Computed values

Formula & Space group & Case & Method & Remark & Result & experiment \\
\hline
Ti$_{5}$Ga$_{4}$ & P6$_{3}$/mcm & +2% uniaxial strain along [0001] & r2SCAN & - & mean transverse strain -0.374 % & - \\
MgCu2-type LuAl$_{2}$ & - & on the lattice of ScAl2 & PET-OMat-S (machine-learned potential) & - & bulk modulus 109 GPa & - \\
ordered Sn$_{0.625}$Ge$_{0.375}$O & P4mm & P4mm order with 17% unlike pairs & vdW-DF-cx & doubtful: it includes the strain energy of another functional's geometry & energy of formation -1.3 eV per atom & - \\
BaPbZr$_{2}$O$_{6}$ & Pmm2 & -1.5% biaxial strain in the (010) plane & PBE & - & lattice constant a 4.142 Å; lattice constant b 8.484 Å; lattice constant c 4.184 Å; density 7.036 g/cm³; mean distance to the nearest neighbour 2.189 Å; shortest distance from Ba to its first shell of neighbours 2.896 Å & - \\
CdGa$_{2}$Se$_{4}$ & I$\bar{4}$ & on the lattice of CdGa2S4 & MACE-MPA-0 (machine-learned potential) & - & bulk modulus 63 GPa & unstrained CdGa2Se4 (I-4): bulk modulus 41.5 GPa (experimental value quoted from Grzechnik et al.) \\
Na$_{5}$LiF$_{6}$ & P$\bar{3}$m1 & - & r2SCAN & - & mean electron mass 0.64 electron masses & - \\
CuAlO$_{2}$ & R$\bar{3}$m & - & SevenNet-l3i5 (machine-learned potential) & - & energy of formation -1.8 eV per atom & - \\
NiFe & P$\bar{6}$m2 & - & PBEsol & - & mean Fermi velocity 3.327 10⁵ m/s; spin polarisation near the Fermi level -47.54 %; largest spin moment on one atom 2.429 μB & Fe0.5Ni0.5 (alloy, Fm-3m): ordered moment 2.6 μB (for Fe, neutron diffraction and magnetometry) \\
ordered Cd$_{0.5}$Zn$_{0.5}$S & P3m1 & - & PBEsol & - & volume 22 Å³ per atom & - \\
Ge$_{11}$Si & Cm & - & Tersoff (force field) & - & shear modulus (Hill average) 57.82 GPa; Young's modulus (Hill average) 138.9 GPa; Poisson's ratio (Hill average) 0.201; Vickers hardness (empirical estimate) 8.731 GPa; longitudinal speed of sound in a polycrystal 5.499 km/s; transverse speed of sound in a polycrystal 3.364 km/s & - \\
cubic SrTiO3 & Pm-3m & -0.8% biaxial strain in the (001) plane & LDA & doubtful & lowest optical phonon at the zone centre (negative if imaginary) -71.71 cm⁻¹ & - \\
ordered ZrSi$_{0.5}$Ge$_{0.5}$Te$_{4}$ & Pmmm & - & LAK & doubtful: it includes the strain energy of another functional's geometry & energy of formation -0.2 eV per atom & - \\
HfTa$_{2}$ & Fd$\bar{3}$m & - & AM05 & - & volume 19 Å³ per atom & - \\
ordered GaSe$_{0.25}$S$_{0.75}$ & - & 2D sheet, +1.6% uniaxial strain in its plane, at right angles to a shortest lattice vector & r2SCAN & - & energy relative to the unstrained cell 1.639 meV/atom; uniaxial stress, positive in tension 1.262 N/m & - \\
Al$_{4}$GaInP$_{6}$ & No. 21 & +1.5% uniaxial strain parallel to [010] & PBEsol & doubtful & mean electron mass 0.36 electron masses & - \\
Pb$_{3}$STe$_{2}$ & I4/mmm & +0.8% biaxial strain in the (001) plane & r2SCAN & - & volume 33 Å³ per atom & - \\
ordered InAs$_{0.5}$P$_{0.5}$ & P2$_{1}$/m & - & PBE & - & volume 28 Å³ per atom & - \\
BaB$_{2}$ZrO$_{6}$ & R$\bar{3}$ & - & WC & - & energy of formation -3.1 eV per atom & - \\
NiCu$_{2}$Zn & P4/mmm & - & PET-OMAD-S (machine-learned potential) & - & volume 11 Å³ per atom & volume 12.01 Å³/atom (diffraction) \\
Ag & I4/mmm & - & GFN1-xTB (tight binding) & - & volume 19 Å³ per atom & Ag (Fm-3m): volume 16.87 Å³/atom (diffraction) \\
V$_{6}$Pd$_{7}$Zn$_{8}$Al$_{8}$ & Fm$\bar{3}$m & - & PBE & - & net moment 0.0 μB per atom & - \\
Sr3HfMoO7 & I4mm & - & PBE & - & volume 14 Å³ per atom & - \\
NbV$_{4}$GaSn$_{2}$ & I4/mcm & - & PBE & - & net moment 0.0 μB per atom & - \\
ordered Sn$_{0.5}$Si$_{0.5}$O$_{2}$ & P2 & - & r2SCAN & doubtful: it includes the strain energy of another functional's geometry & energy of formation -2.2 eV per atom & - \\
ordered W$_{0.5}$Mo$_{0.5}$Se$_{1.5}$Te$_{0.5}$ & - & 2D sheet, +1.5% uniaxial strain in its plane, at right angles to a shortest lattice vector & r2SCAN & - & calculated band gap 1.3 eV & - \\
ordered Cd$_{0.75}$Zn$_{0.25}$Se & P$\bar{4}$3m & - & PET-OMat-S (machine-learned potential) & without LO-TO splitting & top optical phonon 178 cm⁻¹ & - \\
LuLaTe$_{6}$ & Amm2 & -1.2% uniaxial strain along [100] & PBE+D3(BJ) & - & lattice constant a 4.255 Å; lattice constant b 4.360 Å; lattice constant c 25.52 Å; density 7.571 g/cm³; mean distance to the nearest neighbour 3.101 Å; shortest distance from Lu to its first shell of neighbours 3.121 Å & - \\
Ga$_{2}$SeTe$_{2}$ & - & 2D sheet, on the lattice of Sb2SeTe2 & PBEsol & without LO-TO splitting & top optical phonon 175 cm⁻¹ & - \\
Cu2WS4 & P-42m & +3% biaxial strain in the (001) plane & PBE0 & - & calculated band gap 2.8 eV & unstrained Cu2WS4 (I-42m): band gap 2.1 eV (powder, diffuse reflectance) \\
FePd & P6$_{3}$/mmc & -1% biaxial strain in the (0001) plane & PBEsol & - & strain normal to the (0001) plane 0.724 % & - \\
YLuO$_{3}$ & R32 & - & HSE06@PBE & - & calculated smallest direct gap 6.224 eV & - \\
marcasite-type RuAs2 & Pnnm & -1.5% uniaxial strain along [010] & PBE+SOC & - & mean electron mass 0.77 electron masses & - \\